Calculated properties

orthorhombic molybdenum trioxide, +0.8% biaxial strain in the (010) plane by HSE06 hybrid DFT → theoretical E_gap 3.4 eV [measured: unstrained MoO3 (orthorhombic layered, Pnma): band gap = 3.0 eV]
tetragonal In3NiAg12 in P4/mmm, +1.2% uniaxial strain along [001] by SOGGA11 → theoretical E_gap 0.0 eV
monoclinic Sn2ZrS4Se2 in C2/m by optB88-vdW (remark: doubtful: the gap is so narrow that the bands may be crossed or inverted) → theoretical E_gap 0.1 eV
orthorhombic Sr3BaSeTe3 in Amm2, +2% biaxial strain in the (010) plane by TPSSh → theoretical E_gap 2.4 eV